First-principles data

Mn3CoPdNi [P4mm]; PET-OMat-S (machine-learned potential); G_VRH 54.33 GPa; E_Hill 146.4 GPa; elastic stiffness coefficient c11 193.2 GPa; elastic stiffness coefficient c12 119.7 GPa; elastic stiffness coefficient c13 158.4 GPa; elastic stiffness coefficient c33 213.0 GPa
CaO₂Pb [P6̄m2]; DFT (PBE); effective mass of electrons 1.00 m_0
α-gallium oxide; DFT (PBE); D_calc 6.173 g/cc; ⟨dNN⟩ 1.953 Å; a 5.062 Å; c lattice constant 13.63 Å; average Ga-site bond length (6 nearest neighbors) 2.030 Å; vs expt.: density = 6.4762 g/cm³ (α (corundum), 297 K, X-ray density), a = 4.979, c = 13.429 Å (α (corundum type), 297 K, X-ray diffraction)
Co₆NiPt [P6̄m2], +1.6% axial strain in the [0001] direction; SevenNet-l3i5 (machine-learned potential); volume 11.6 Å^3/atom
CoHfNiSi₂ [I4̄m2]; revTPSS; volume 13.0 Å^3/atom
B2 thallium bromide; DFT (PBEsol); bulk modulus B 27 GPa; vs expt.: bulk modulus = 22.4 GPa (CsCl type, 300 K, adiabatic)
ordered Ga₀.₅Al₀.₅Sb [Cm]; PBE0@PBE; computed minimum direct band gap 1.469 eV
C₃NbTa₂ [I4/mmm]; DFT (PBEsol); volume 11.0 Å^3/atom
antiperovskite Fe₃NPd; revTPSS; net magnetic moment μ 1.66 μ_B/atom
ordered GeTe₀.₇₅S₀.₂₅, 2D sheet, in-plane strain: +1.6%, biaxial; MS2; CBM depth below vacuum 3.56 eV
GaN₃Sc₂ [C2/m]; DFT (PBE); energy relative to the ordered Immm structure 0.269 meV per atom
lithium phosphate [Pmn2₁], at the lattice parameters of Li₃VO₄; DFT (PBE); computed minimum direct band gap 5.508 eV; vs expt.: unstrained Li3PO4 (Pnma): optical gap = 8.37 eV (single crystal, 78 K, optical absorption edge at K = 100 cm-1)
Ga4As3Bi [Pmm2], at 8 GPa; GFN1-xTB (tight binding); volume 24.0 Å^3/atom
GaAlAs2 [Pmn21]; DFT (PBE); formation energy from the elements -0.41 eV atom⁻¹
LiCuBr2, sheet, +1% uniaxial strain in its plane, at right angles to a shortest lattice vector, other dimensions held; DFT (PBE) (remark: doubtful: the reference from which the result counts may be unsound); CBM depth below vacuum 3.16 eV
half-Heusler lithium zinc arsenide [F4̄3m]; HSE06@PBE; computed minimum direct band gap 1.554 eV; vs expt.: band gap = 1.5 eV (direct)